{"compound": "orthorhombic GeMgN2", "system": "(010) surface plane, t_film = 13.3 Å", "method": "LDA", "electron affinity [eV]": 3.7}
{"compound": "NbSTe", "space_group": "#160", "system": "sheet, 1L nanosheet", "method": "PBE+D3(BJ)", "cleavage energy [J/m2]": 0.6}
{"compound": "w-AlN", "system": "O incorporated on the N sublattice, O doping level: 25%", "method": "TPSS", "remark": "doubtful: the moment doesn't fit the electron count, so bands are partly filled on this k-mesh", "net spin moment of the cell [μB]": 0.697, "largest spin moment on one atom [μB]": 0.101}
{"compound": "Cu3Ga", "space_group": "P63/mmc", "system": "neutral Ga vacancy, 24-atom cell", "method": "PBE", "remark": "doubtful", "density of states within about 0.4 eV of the Fermi level [states/eV per atom]": 0.332}
{"compound": "α-quartz GeO2", "space_group": "P3121", "system": "neutral Ge vacancy, 27-atom cell", "method": "PBEsol", "net spin moment of the cell [μB]": 4, "largest spin moment on one atom [μB]": 0.833}
{"compound": "wolframite-type ScTaO4", "space_group": "P2/c", "system": "(001) surface, 5.1 Å film", "method": "RPBE", "ionization energy [eV]": 6.5}
{"compound": "GaIn3O6", "space_group": "R3", "method": "PBE+D3", "formation energy [eV/atom]": -1.6}
{"compound": "Ge5Sn", "space_group": "#156", "system": "neutral Sn-on-Ge antisite (site 2 of 5), 24-atom simulation cell", "method": "r2SCAN", "mean outward shift of the defect site's first shell of neighbours [Å]": 0.112, "largest shift of a host atom [Å]": 0.133}
{"compound": "SSe3TeZn5", "space_group": "#44", "method": "SevenNet-l3i5 (machine-learned potential)", "formation energy [eV/atom]": -0.7}
{"compound": "Ni2CuZn", "space_group": "Fm-3m", "system": "(110) surface, 8.1 Å film", "method": "PBE", "remark": "doubtful", "density of states within about 0.2 eV of the Fermi level [states/eV per atom]": 0.597}
{"compound": "4H-GaSe", "system": "sheet, layer count 4", "measured": "GaSe (phase not stated): electron affinity = 3.35 eV", "method": "rev-vdW-DF2", "electron affinity [eV]": 4.4}
{"compound": "β-Ge2Mo", "space_group": "#139", "system": "Bi incorporated on the Ge sublattice, 1 out of 18", "method": "PW91", "density of states within about 0.4 eV of the Fermi level [states/eV per atom]": 0.297}
{"compound": "rutile O2Ti", "space_group": "#136", "system": "(001) surface plane, t_film = 4.5 Å", "measured": "ionisation energy = 7.36 eV (single crystal, (001) face, photoelectron spectroscopy)", "method": "HSEsol", "ionization energy [eV]": 6.5}
{"compound": "GaInPt", "space_group": "#216", "system": "(110) surface plane, t_film = 8.7 Å", "method": "PBEsol", "surface energy [J/m2]": 1.0}
{"compound": "face-centered cubic Ni", "system": "(110) surface plane, t_film = 7.3 Å", "method": "PBEsol", "net magnetic moment [μB/atom]": 0.7}
{"compound": "1T-HfS2", "system": "sheet, layer count 5", "method": "GLLB-SC", "calculated smallest direct gap [eV]": 2.866}
{"compound": "ordered Ge1.5Si1.5N4", "space_group": "#174", "system": "neutral Ge-site vacancy, 28-atom simulation cell", "method": "LDA", "remark": "doubtful: the moment doesn't fit the electron count, so bands are partly filled on this k-mesh", "net spin moment of the cell [μB]": 3.781, "largest spin moment on one atom [μB]": 0.571}
{"compound": "N4NbTi3", "space_group": "#166", "system": "(11-20) surface plane, t_film = 7.4 Å", "method": "LDA", "density of states within about 0.2 eV of the Fermi level [states/eV per atom]": 0.546}
{"compound": "zincospiroffite (O8Te3Zn2)", "measured": "volume = 14.82 Å³/atom (diffraction)", "method": "MACE-MPA-0 (machine-learned potential)", "volume [Å³/atom]": 15}
{"compound": "GeS2Se2Sn", "space_group": "#6", "system": "sheet, 1L nanosheet", "method": "PBE+D3(BJ)", "mean distance to the nearest neighbour [Å]": 2.520, "height between the outermost atoms [Å]": 3.032, "lattice constant a [Å]": 3.625, "lattice constant b [Å]": 6.283}
{"compound": "Mo4NbTa2", "space_group": "#42", "method": "optB88-vdW", "remark": "doubtful: it includes the strain energy of another functional's geometry", "formation energy [eV/atom]": -0.1}
{"compound": "GeSe6Sn2", "space_group": "#162", "system": "sheet, 1L nanosheet", "method": "PBE+D3(BJ)", "electron affinity [eV]": 5.3}
{"compound": "NiSi4TiZr2", "space_group": "#6", "method": "PBE", "density of states within about 0.4 eV of the Fermi level [states/eV per atom]": 0.517}
{"compound": "B2 TiRu", "space_group": "Pm-3m", "system": "(110) surface, 6.5 Å film", "method": "PBEsol", "work function [eV]": 4.7}
{"compound": "Ba6GeO10Si", "space_group": "#121", "method": "MACE-MPA-0 (machine-learned potential)", "bulk modulus [GPa]": 74}
{"compound": "CrNiTe2", "space_group": "#44", "system": "(010) surface plane, t_film = 17.1 Å", "method": "PBE", "work function [eV]": 4.6}
{"compound": "γ-CuTi-type AgTi", "method": "PBEsol", "density of states within about 0.4 eV of the Fermi level [states/eV per atom]": 0.558}
{"compound": "F12GeSnTl4", "space_group": "#164", "method": "HSE06@PBE", "calculated widest gap near the Fermi level [eV]": 5.148, "calculated gap between filled and empty levels [eV]": 5.148}
{"compound": "ZnTe", "space_group": "F-43m", "system": "(110) surface, 6.6 Å film", "measured": "surface energy = 0.56 J/m² ((110) face, fracture energy, fracture experiments)", "method": "PBE", "surface energy [J/m2]": 0.3}
{"compound": "t-HfO2", "measured": "HfO2 (phase not stated): band gap = 5.8 eV (approximate)", "method": "HSE06", "calculated band gap [eV]": 6.3}
{"compound": "BaFe2S4", "space_group": "I4/m", "method": "LDA", "formation energy [eV/atom]": -1.1}
{"compound": "Al2B2BaO7", "space_group": "#155", "method": "PBE", "volume [Å³/atom]": 15}